Task: estimate the an independent-particle absorption spectrum (r2SCAN+D4, shifted to HSE06's gap) result for LiLaP2Se6 (No. 146) (gap: HSE06, wavelength: 589, thickness: 500).
Answer: theoretical energy of the absorption threshold above the fundamental gap 0.09 eV, polarization anisotropy of the absorption onset 0.00 eV, α at λ = 589 nm 0.00 per μm, photovoltaic efficiency limit for an absorber thickness of 500 nm 5.8 % and reciprocal dispersive power 8.7

Task: estimate the an independent-particle absorption spectrum (r2SCAN+rVV10, shifted to HSE06's gap) result for CaH2 (No. 225) (gap: HSE06, wavelength: 589, thickness: 500).
Answer: theoretical energy of the absorption threshold above the fundamental gap 3.11 eV, polarization anisotropy of the absorption onset 0.00 eV, α at λ = 589 nm 0.00 per μm, photovoltaic efficiency limit for an absorber thickness of 500 nm 0.0 %, 589 nm refractive index 1.93 and birefringence at 589 nm 0.000

Task: estimate the an independent-particle absorption spectrum (r2SCAN+rVV10, shifted to HSE06's gap) result for RbCuS (No. 194) (gap: HSE06, wavelength: 589, thickness: 500).
Answer: theoretical energy of the absorption threshold above the fundamental gap 0.01 eV, polarization anisotropy of the absorption onset 2.12 eV, α at λ = 589 nm 4.00 per μm and photovoltaic efficiency limit for an absorber thickness of 500 nm 29.8 %

Task: estimate the an independent-particle absorption spectrum (r2SCAN, shifted to HSE06's gap) result for RbKP2O6 (No. 5) (gap: HSE06, wavelength: 589, thickness: 500).
Answer: theoretical energy of the absorption threshold above the fundamental gap 0.59 eV, polarization anisotropy of the absorption onset 0.66 eV, α at λ = 589 nm 0.00 per μm, photovoltaic efficiency limit for an absorber thickness of 500 nm 0.0 %, 589 nm refractive index 1.52 and birefringence at 589 nm 0.022

Q: What does an independent-particle absorption spectrum (r2SCAN+rVV10, shifted to HSE06's gap) give for ZnIn2S4 (No. 7) (gap: HSE06, wavelength: 589, thickness: 500)?
A: The theoretical energy of the absorption threshold above the fundamental gap is 0.07 eV, the 589 nm refractive index is 2.49 and the birefringence at 589 nm is 0.032.
When ZnIn2S4 (R3m) is measured, the refractive index is 2.5 (single crystal, at 480 nm, interference fringes at 10 micrometre wavelength).

Q: What does an independent-particle absorption spectrum (r2SCAN+rVV10, shifted to HSE06's gap) give for GaSeBr (No. 62) (gap: HSE06, wavelength: 589, thickness: 500)?
A: The theoretical energy of the absorption threshold above the fundamental gap is 0.08 eV, the 589 nm refractive index is 2.37 and the birefringence at 589 nm is 0.064.

Task: estimate the an independent-particle absorption spectrum (r2SCAN+rVV10, shifted to HSE06's gap) result for MoO3 (No. 6) (gap: HSE06, wavelength: 589, thickness: 500).
Answer: theoretical energy of the absorption threshold above the fundamental gap 2.12 eV, 589 nm refractive index 2.42 and birefringence at 589 nm 0.118
In the lab, MoO3 (Pnma) shows a refractive index of 2.3.

Q: What does an independent-particle absorption spectrum (r2SCAN, shifted to HSE06's gap) give for MgZnSi2P4 (No. 7) (gap: HSE06, wavelength: 589, thickness: 500)?
A: The theoretical energy of the absorption threshold above the fundamental gap is 0.51 eV, the polarization anisotropy of the absorption onset is 0.12 eV, the α at λ = 589 nm is 0.00 per μm, the photovoltaic efficiency limit for an absorber thickness of 500 nm is 7.1 %, the 589 nm refractive index is 3.14 and the birefringence at 589 nm is 0.053.

Task: estimate the an independent-particle absorption spectrum (r2SCAN, shifted to G0W0's gap) result for LuAlO3 perovskite (gap: G0W0, wavelength: 589, thickness: 500).
Answer: theoretical energy of the absorption threshold above the fundamental gap 0.04 eV, 589 nm refractive index 1.89 and birefringence at 589 nm 0.029
As measured, it has a refractive index of 1.94 (single crystal, at 365 nm, Ce-activated).

Task: estimate the r2SCAN result for LiCaP (P4/nmm) (gap: own, wavelength: 589, thickness: 500).
Answer: theoretical energy of the absorption threshold above the fundamental gap 0.04 eV, theoretical Kane energy E_P of the lowest direct interband transition 4.37 eV, polarization anisotropy of the absorption onset 0.57 eV, α at λ = 589 nm 4.52 per μm, photovoltaic efficiency limit for an absorber thickness of 500 nm 27.2 % and 589 nm refractive index 2.96

Q: What does an independent-particle absorption spectrum (r2SCAN+U, shifted to HSE06's gap) give for FeS2O6F2 (C2) (gap: HSE06, wavelength: 589, thickness: 500)?
A: The theoretical energy of the absorption threshold above the fundamental gap is 1.64 eV, the α at λ = 589 nm is 0.00 per μm, the photovoltaic efficiency limit for an absorber thickness of 500 nm is 0.0 %, the 589 nm refractive index is 1.57, the birefringence at 589 nm is 0.047 and the reciprocal dispersive power is 65.5.

Task: estimate the an independent-particle absorption spectrum (r2SCAN, shifted to HSE06's gap) result for SrCaF4 (R-3m) (gap: HSE06, wavelength: 589, thickness: 500).
Answer: theoretical energy of the absorption threshold above the fundamental gap 0.21 eV, polarization anisotropy of the absorption onset 0.09 eV, α at λ = 589 nm 0.00 per μm, photovoltaic efficiency limit for an absorber thickness of 500 nm 0.0 %, 589 nm refractive index 1.47 and birefringence at 589 nm 0.002

Q: What does an independent-particle absorption spectrum (r2SCAN, shifted to HSE06's gap) give for Li3BiF6 (P-1) (gap: HSE06, wavelength: 589, thickness: 500)?
A: The theoretical energy of the absorption threshold above the fundamental gap is 0.29 eV, the polarization anisotropy of the absorption onset is 0.15 eV, the α at λ = 589 nm is 0.00 per μm, the photovoltaic efficiency limit for an absorber thickness of 500 nm is 0.0 %, the 589 nm refractive index is 1.64 and the birefringence at 589 nm is 0.027.

Task: estimate the an independent-particle absorption spectrum (r2SCAN+rVV10, shifted to HSE06's gap) result for Ra3Cd2O3S2 (No. 160) (gap: HSE06, wavelength: 589, thickness: 500).
Answer: theoretical energy of the absorption threshold above the fundamental gap 0.33 eV, polarization anisotropy of the absorption onset 0.03 eV, α at λ = 589 nm 0.00 per μm, photovoltaic efficiency limit for an absorber thickness of 500 nm 4.7 %, 589 nm refractive index 2.21 and birefringence at 589 nm 0.145

Task: estimate the an independent-particle absorption spectrum (r2SCAN+rVV10, shifted to HSE06's gap) result for Sc2Cl3 (No. 12) (gap: HSE06, wavelength: 589, thickness: 500).
Answer: theoretical energy of the absorption threshold above the fundamental gap 0.05 eV, polarization anisotropy of the absorption onset 0.16 eV, α at λ = 589 nm 32.24 per μm, photovoltaic efficiency limit for an absorber thickness of 500 nm 31.3 %, 589 nm refractive index 2.05 and birefringence at 589 nm 0.711